First-principles data

crystal & space group & theory & V/N [Å³/atom] & experiment \\
\hline
LiFeSiO4 & No. 146 & r2SCAN+U & 12 & - \\
Sr11Pb4W3N12 & No. 146 & r2SCAN+rVV10 & 22 & - \\
Ta(SeO3)F3 & No. 148 & vdW-DF-cx & 16 & - \\
ordered Mg0.5Cd0.5Co4B4 & No. 11 & r²SCAN & 9 & - \\
Nd5NSe4 & No. 12 & r²SCAN & 25 & - \\
Heusler Co2FeSn & No. 225 & r²SCAN & 13 & - \\
BiTaO5 & No. 9 & r²SCAN & 13 & - \\
Co9Ru9InGaAl16 & No. 47 & r²SCAN & 13 & - \\
ScAl(BO3)2 & No. 148 & r²SCAN & 9 & - \\
Li2Ge2O5 & No. 37 & r2SCAN+rVV10 & 12 & - \\
MgCuGe & No. 129 & r²SCAN & 16 & - \\
OsSeS & P213 & HSE & 16 & - \\
ordered Hf0.5Ti0.5Ru & No. 225 & r²SCAN & 16 & - \\
HfON & No. 164 & r²SCAN & 11 & - \\
ThZrO4 & No. 4 & HSEsol & 13 & - \\
In3Ir(BO3)4 & No. 2 & r²SCAN & 10 & - \\
ZnNiP2S6 & C2 & r2SCAN+rVV10 & 19 & - \\
Pb3CuRu4O14 & R-3m & GGA-PBEsol & 12 & - \\
Cr2MnGeC6Te2 & P3m1 & r²SCAN & 17 & - \\
Ba2In2O5 & No. 46 & r²SCAN & 17 & volume 16.97 Å³/atom (diffraction) \\
Mg17Cd5Be2Te23 & No. 38 & r2SCAN+rVV10 & 33 & - \\
cubic Hf3N4 & No. 220 & r²SCAN & 11 & volume 10.75 Å³/atom (diffraction) \\
Gd3NiAlO7 & No. 173 & r²SCAN & 12 & - \\
ordered SrSn0.5Ge1.5P3O12 & No. 9 & r2SCANh & 12 & - \\
KSr4P2I3 & P-3m1 & r²SCAN & 36 & - \\
NiRhBi4 & P21/c & r2SCAN+rVV10 & 24 & - \\
NaSrPd4Si4 & P4/mmm & revTPSS & 17 & - \\
SrCaSeS & R3m & HSE06+D3 & 25 & - \\
ZrZnSb2 & No. 59 & r²SCAN & 22 & - \\
NiCrO4 & No. 148 & r2SCAN+U+rVV10 & 12 & NiCrO4 (Cmcm): volume 11.51 Å³/atom (diffraction) \\
Ba3Au2Se2 & No. 164 & r²SCAN & 35 & - \\
Ba2ScWO6 & No. 225 & r²SCAN & 14 & - \\